DFT results

r2SCAN+D3(BJ) gives 1T-VTe2 in P-3m1 a lattice parameter a of 3.697 Å, a c lattice constant of 6.492 Å, a density ρ of 6.617 g/cm³, an average nearest-neighbor distance of 2.709 Å and a mean layer spacing of 6.492 Å. In the lab, VTe2 (P-3m1) shows a = 3.689, c = 6.405 Å (CdI2 type).
r2SCAN meta-GGA predicts that a neutral Sb-on-Ga antisite in InGa3Sb4 in P-43m (32-atom cell, from the pure elements) has a ΔE_f of 1.88 eV.
DFT (PBE) gives NaLiAg8Cl10 in P-1, no. 2 (remark: doubtful) a direction-averaged hole mass m_h (harmonic mean) of 1.343 m0.
DFT-LDA predicts that a sheet of Hf2N2ClBr in R3m (2 layers) (remark: doubtful) has a conduction band minimum below the vacuum level of 4.41 eV.
HSE03 predicts that neutral antisite Ge on the Si sublattice (site 3 of 5) in GeSi2 in Cm, no. 8 (36-atom cell) has a calculated widest band gap in the vicinity of the Fermi level of 0.967 eV and a calculated occupied-unoccupied gap of 0.967 eV.
PBE+D3(BJ) gives a 2D form of 1T-TiSe2 (1 layer) a density of states N(E) averaged over approximately E_F ± 0.2 eV of 0.305 states/eV per atom.
r2SCAN meta-GGA predicts that SnGe7C4 in P3m1, no. 156 (remark: doubtful) has a density of states N(E) averaged over approximately E_F ± 0.4 eV of 0.140 states/eV per atom.
DFT (PBE) gives a (0001)-oriented Ta2WCo9 surface in R-3m, no. 166 (18.4 Å film) a density of states N(E) averaged over approximately E_F ± 0.2 eV of 1.168 states/eV per atom.
PET-OMat-S (machine-learned potential) predicts that neutral antisite Pd on the Si sublattice (site 2 of 2) in PtPdSi2 in P2_1/m, no. 11 (under -3% of biaxial strain in the (010) plane (on the ordered crystal's own axes), 32-atom cell, from the pure elements) has a ΔE_f of 0.97 eV.
DFT (PBEsol) predicts that the (010) surface of GaAl3PSb3 in Cm (6.3 Å film) has a surface energy of 0.66 J m⁻².
PET-OMAD-S (machine-learned potential) predicts that InAg2Sb in Pmm2, no. 25 has a formation enthalpy of 0.08 eV per atom.
SCAN gives HfTiO4 in I4_1md, no. 109 (remark: doubtful: it includes the strain energy of another functional's geometry) a formation enthalpy of -3.62 eV per atom. Measurements on HfTiO4 (orthorhombic alpha-PbO2 type, disordered, Pbcn) find a formation enthalpy of -2034 kJ/mol (powder, 298 K, oxide-melt solution calorimetry with tabulated oxide enthalpies).
DFT (PBE) gives a (010)-oriented PdBiSb surface in P-1, no. 2 (10.9 Å film) a density of states N(E) averaged over approximately E_F ± 0.2 eV of 0.470 states/eV per atom.
HSE06@PBE predicts that a neutral vacancy on the S sublattice in PbSnSTe in R3m, no. 160 (28-atom cell) has a calculated widest band gap in the vicinity of the Fermi level of 0.425 eV and a calculated occupied-unoccupied gap of 0.425 eV.
DFT-LDA predicts that HfSnO4 in Cmmm, no. 65 has a volume of 12.0 Å^3/atom.
SevenNet-l3i5 (machine-learned potential) predicts that Cd4SO3 in P-43m has a formation enthalpy of -0.87 eV per atom.